First-principles data

## ScPtZn (Cmcm)
r2SCAN+D3(BJ)+SOC results
atomic volume: 16.8 Å³/atom

## wurtzite SiGe (P63mc), at 1 GPa
r2SCANh results
atomic volume: 20.9 Å³/atom

## YPt2Al3 (P6/mmm)
SOGGA results
atomic volume: 17.1 Å³/atom

## MgSe (magnesium selenide) (R3m)
SCAN results
atomic volume: 26.0 Å³/atom

## Ba2AuP (Fm-3m), -1.5% biaxial strain in the (111) plane
DFT (PBEsol) results
minimum optical phonon frequency ω_min at the Γ point (imaginary modes negative): 60.28 cm⁻¹

## PbAg2Se2 (P-3m1)
hybrid DFT (HSE06) results
remark: without LO-TO splitting
highest-frequency Γ mode without LO–TO splitting: 158 cm⁻¹

## HgZn4Te5 (R3m), -1.5% uniaxial strain along [1-100]
vdW-DF-C09 results
total energy per atom referenced to zero strain: 1.260 meV/atom
applied uniaxial stress (σ > 0 for tension): -0.826 GPa

## BaInGeH (P3m1)
HISS results
B0: 45 GPa

## cubic CsYbCl3
DFT (r2SCAN) results
remark: without LO-TO splitting
highest-frequency Γ mode without LO–TO splitting: 236 cm⁻¹

## YTaO4 (yttrium tantalate) (Cmc21), on the lattice of LaTaO4
hybrid DFT (HSE06) results
⟨dNN⟩: 2.009 angstrom
mean distance between the yttrium site and the 9 closest atoms: 2.613 angstrom

## Mo2RuRh3Si2 (I4mm)
PET-OMat-S (machine-learned potential) results
formation enthalpy: -0.47 eV atom⁻¹

## β-beryllia
DFT-LDA results
calculated bandgap energy: 7.12 eV
experiment: BeO (wurtzite, P63mc): band gap 10.6 eV